| crystal | space group | case | experiment | functional | remark | result |
|---|---|---|---|---|---|---|
| ordered Sn0.5Ge0.5Se0.25Te0.75 | Pm | - | - | rev-vdW-DF2 | - | volume 29.1 Å³/atom |
| AgIn3 | I4/mmm | - | - | PBEsol | - | lattice constant a 4.471 Å; lattice constant c 8.938 Å; density 8.406 g/cm³; mean distance to the nearest neighbour 3.161 Å |
| Te2Se7 | P1 | - | - | PET-OMAD-S (machine-learned potential) | - | lowest optical phonon at the zone centre (negative if imaginary) 64.49 cm⁻¹ |
| AuInSe2 | P3m1 | - | - | PET-MAD-S 1.6 (machine-learned potential) | - | bulk modulus 44 GPa |
| ordered Al0.625Ga0.375Te0.5Se0.5 | - | 2D form | - | PBE+D3 | doubtful | ionization potential 5.08 eV |
| CaIn2Si2 | P4mm | uniaxial [001] strain of +0.5% | - | PBE+D4 | - | volume 27.3 Å³/atom |
| LiNbO3-type MgSiO3 | - | +2.4% biaxial strain parallel to (0001), zero out-of-plane strain | - | PBE | - | mean distance to the nearest neighbour 1.844 Å; shortest distance from O to its first shell of neighbours 1.788 Å; longest distance from O to its first shell of neighbours 2.166 Å |
| YGa3O6 | R3 | - | - | HSE06@PBE | - | computed band gap 4.21 eV |
| HfGeO4 | P-4m2 | - | - | PBEsol | doubtful | hole mass (harmonic mean over directions) 1.546 m_e |
| SnSi2O6 | C222 | 7.5 GPa | - | PBE | doubtful | hole mass (harmonic mean over directions) 2.288 m_e |
| Fe3Co | Cmmm | -3% uniaxial strain along [010] | - | LDA | - | computed band gap 0.00 eV |
| alpha-GeTe | R3m | - | GeTe (Fm-3m): volume 26.81 Å³/atom (diffraction) | PW91 | - | volume 27.9 Å³/atom |
| HfWN2 | P-6m2 | - | - | SevenNet-0 (machine-learned potential) | - | bulk modulus 476 GPa |
| CrNiF4 | Cmmm | - | - | PET-OMat-S (machine-learned potential) | not the ground state; without LO-TO splitting | highest zone-center phonon 512 cm-1 |
| RuIrCuAl | P4mm | - | - | RPBE | - | formation energy -0.18 eV/atom |
| AuBSe2 | P3m1 | - | - | PBEsol | - | density of states within about 0.2 eV of the Fermi level 0.245 states/eV per atom |